CaMg5MnO8 (No. 71)
functional: HSE06 hybrid DFT
largest atom-resolved magnetic moment: 2.66 Bohr magnetons
magnetic polarization J: 0.00 T
energy of the lowest non-ferromagnetic order relative to the ferromagnetic state: -2 meV per magnetic atom

CsBaTa3Ru8In2Sn5 (No. 25)
functional: r2SCAN+rVV10
remark: the magnetic order is undecided
largest atom-resolved magnetic moment: 0.07 Bohr magnetons
magnetic polarization J: 0.00 T
spin polarization ratio at the Fermi energy (absolute value): 5 %

Cu3O4 (No. 12)
functional: r2SCAN+U+rVV10
largest atom-resolved magnetic moment: 0.38 Bohr magnetons
magnetic polarization J: 0.16 T
spin polarization ratio at the Fermi energy (absolute value): 100 %

Zr24Au10C12PS (No. 11)
functional: r2SCAN meta-GGA
remark: the magnetic order is undecided
largest atom-resolved magnetic moment: 0.03 Bohr magnetons
magnetic polarization J: 0.02 T
spin polarization ratio at the Fermi energy (absolute value): 2 %

Cu19O20 (No. 2)
functional: r2SCAN+U+rVV10
largest atom-resolved magnetic moment: 0.64 Bohr magnetons
magnetic polarization J: 0.00 T
spin polarization ratio at the Fermi energy (absolute value): 0.00 %
energy of the lowest non-ferromagnetic order relative to the ferromagnetic state: -34 meV per magnetic atom

V6O7 (No. 148)
functional: r2SCAN meta-GGA
largest atom-resolved magnetic moment: 1.87 Bohr magnetons
magnetic polarization J: 0.00 T
energy of the lowest non-ferromagnetic order relative to the ferromagnetic state: -283 meV per magnetic atom

La2IrO6 (No. 19)
functional: r2SCAN meta-GGA
largest atom-resolved magnetic moment: 1.10 Bohr magnetons
magnetic polarization J: 0.00 T
energy of the lowest non-ferromagnetic order relative to the ferromagnetic state: -23 meV per magnetic atom

EuSc4O6 (No. 63)
functional: r2SCAN meta-GGA
largest atom-resolved magnetic moment: 6.59 Bohr magnetons
magnetic polarization J: 0.00 T
spin polarization ratio at the Fermi energy (absolute value): 0.00 %
energy of the lowest non-ferromagnetic order relative to the ferromagnetic state: -4 meV per magnetic atom

Sc3TiO6 (No. 206)
functional: r2SCAN+U
remark: the magnetic order is undecided
largest atom-resolved magnetic moment: 0.71 Bohr magnetons
magnetic polarization J: 0.10 T
energy of the lowest non-ferromagnetic order relative to the ferromagnetic state: 0.0 meV per magnetic atom

Co2Al2Te5 (No. 194)
functional: r2SCAN+rVV10
remark: the magnetic order is undecided
largest atom-resolved magnetic moment: 1.38 Bohr magnetons
magnetic polarization J: 0.12 T
spin polarization ratio at the Fermi energy (absolute value): 69 %
energy of the lowest non-ferromagnetic order relative to the ferromagnetic state: 1 meV per magnetic atom

Co9GeSi2 (No. 59)
functional: r2SCAN meta-GGA
largest atom-resolved magnetic moment: 1.94 Bohr magnetons
magnetic polarization J: 1.17 T
spin polarization ratio at the Fermi energy (absolute value): 39 %

GdAlTiO5 (No. 2)
functional: r2SCAN+U
remark: the magnetic order is undecided
largest atom-resolved magnetic moment: 6.86 Bohr magnetons
magnetic polarization J: 0.00 T
energy of the lowest non-ferromagnetic order relative to the ferromagnetic state: 0.0 meV per magnetic atom

Ba15BiCu8W8O48 (Pm)
functional: r2SCAN+U
remark: the magnetic order is undecided
largest atom-resolved magnetic moment: 0.67 Bohr magnetons
magnetic polarization J: 0.08 T
spin polarization ratio at the Fermi energy (absolute value): 100 %
energy of the lowest non-ferromagnetic order relative to the ferromagnetic state: 0.0 meV per magnetic atom

KBa12Ir4 (No. 204)
functional: r2SCAN+rVV10
largest atom-resolved magnetic moment: 0.08 Bohr magnetons
magnetic polarization J: 0.03 T
spin polarization ratio at the Fermi energy (absolute value): 7 %

Ho2Mn2O7 (No. 4)
functional: r2SCAN+U
remark: 4f moments left out; the magnetic order is undecided
largest atom-resolved magnetic moment: 2.57 Bohr magnetons
magnetic polarization J: 0.58 T
energy of the lowest non-ferromagnetic order relative to the ferromagnetic state: 0.0 meV per magnetic atom
experimental value: Ho2Mn2O7 (Fd-3m): saturation moment per atom 1.127 μB (powder, SQUID saturation magnetisation at 5 K)

Ba2BiRuO6 (No. 194)
functional: r2SCAN meta-GGA
largest atom-resolved magnetic moment: 1.40 Bohr magnetons
magnetic polarization J: 0.00 T
energy of the lowest non-ferromagnetic order relative to the ferromagnetic state: -60 meV per magnetic atom